Simulation summary

crystal	space group	method	remark	ω_max(Γ) [cm^-1]	observed
rock-salt CsCl	Fm-3m	PBEsol	without LO-TO splitting	98	CsCl (Pm-3m): highest zone-centre phonon = 101 cm⁻¹ (film, far-infrared transmission)